DFT results

Task: estimate the optB86b-vdW result for TaNb3 (space group P4/nmm) (on the lattice of TaW3).
Answer: D(E) averaged from about 0.2 eV below to about 0.2 eV above EF 1.387 states/eV per atom

Task: estimate the PBEsol result for tetragonal potassium gallium telluride KGaTe2 (space group I4/mcm, no. 140).
Answer: elastic tensor component C13 8.37 GPa, elastic tensor component C33 60.10 GPa, elastic tensor component C44 10.87 GPa, Poisson's ratio (Hill) 0.246, longitudinal sound speed in the polycrystalline material 2.781 km/s and transverse sound velocity vt of the polycrystalline aggregate 1.615 km/s

Q: What does mBEEF give for CoAlSi (space group P21/m)?
A: The enthalpy of formation is -0.40 eV atom⁻¹.

Q: What does LDA give for trigonal TaSi2C3 (space group P3m1, no. 156)?
A: The V/N is 11.3 Å³ per atom.

Task: estimate the GFN1-xTB (tight binding) result for orthorhombic ordered Si0.5Sn0.5 (space group Fmmm, no. 69) (biaxially strained by +1.6% in the (010) plane) (remark: doubtful: it relaxed to a cell whose proportions differ from the given one's by over 8%).
Answer: V/N 28.2 Å³ per atom

Q: What does r2SCAN give for TaSc2Ru3 (space group P4/mmm)?
A: The lowest zone-center optical phonon frequency (negative if imaginary) is 85.64 cm^-1.

Q: What does HISS give for trigonal potassium tantalum bismuth oxide K3Ta2BiO9 (space group P-3m1, no. 164)?
A: The lowest zone-center optical phonon frequency (negative if imaginary) is 148.8 cm^-1.

Q: What does LDA give for orthorhombic zirconium titanium hafnium oxide ZrTiHf2O8 (space group C222, no. 21) (at the lattice parameters of ZrTiGe2O8)?
A: The calculated energy gap is 3.24 eV.

Task: estimate the PBEsol result for BaSrCdMoO6 (space group F-43m).
Answer: V/N 14.0 Å³ per atom

Task: estimate the PBEsol result for tetragonal ordered Hf0.5Ti0.5Al (space group P4/mmm, no. 123) (+1.5% shear deformation between [001] and [110]).
Answer: D(E) averaged from about 0.2 eV below to about 0.2 eV above EF 0.822 states/eV per atom, mean Fermi speed 4.067 10⁵ m/s, elastic strain energy 1.344 meV per atom and τ 1.683 GPa

Task: estimate the r2SCAN result for trigonal SnV3CGe3 (space group P3m1, no. 156) (at the lattice parameters of SnSi3CGe3).
Answer: lowest zone-center optical phonon frequency (negative if imaginary) -54.01 cm^-1

Experiment gives ScVO4 (I41/amd) a volume of 11.72 Å³/atom (diffraction).
Q: What does PET-OMat-S (machine-learned potential) give for scheelite-type ScVO4 (space group I4_1/a, no. 88)?
A: The V/N is 10.8 Å³ per atom.